| formula | space group | system | theory | remark | calculated electronic band gap [eV] | measured |
|---|---|---|---|---|---|---|
| lithium oxide (110) | No. 136 | 9.1 Å thick | HSE06 | - | 3.24 | bulk Li2O (Fm-3m): band gap 8.0 eV |
| platinum | - | (111) slab, thickness t ≈ 9 Å | HSE06 | - | 0.00 | - |
| Os2B3 (10-10) | No. 194 | 5.1 Å thick | HSE06 | - | 0.00 | - |
| CrTiCN (110) | No. 99 | 10.4 Å thick | HSE06 | - | 0.00 | - |
| La3Al3Si | No. 44 | - | HSE06 | - | 0.00 | - |
| Sc2RuIr (110) | No. 225 | 9.0 Å thick | HSE06 | - | 0.00 | - |
| BaRuV2O8 (10-10) | No. 164 | 4.8 Å thick | r2SCAN+D3(BJ)-ATM | doubtful: the gap is so narrow that the bands may be crossed or inverted | 0.03 | - |
| Ca4Ga2N (101) | No. 141 | 9.3 Å thick | r2SCAN | - | 0.00 | - |
| RbLiZnTe2 | No. 119 | - | PBE0 | - | 2.99 | - |
| WTiSi2 | Pmn21 | (100) surface, 4.0 Å film | LDA | - | 0.00 | - |
| Na2TeF6 | P312 | - | HSE06 | - | 4.97 | - |
| ordered Mg0.2Hg0.4Zn0.4Te | No. 160 | - | r2SCAN | - | 0.65 | - |